Computed values

At the HSE06@PBE level, zinc-blende GaSb(110) surface (8.6 Å thin film) shows an ionization potential of 4.8 eV. In experiments on the (110) surface of GaSb (F-43m), the ionisation energy is 4.91 eV ((110) face).
At the DFT-PBEsol level, the (110) surface of rock-salt PbSe [Fm-3m] (8.7 Å film) shows an ionization potential of 4.8 eV.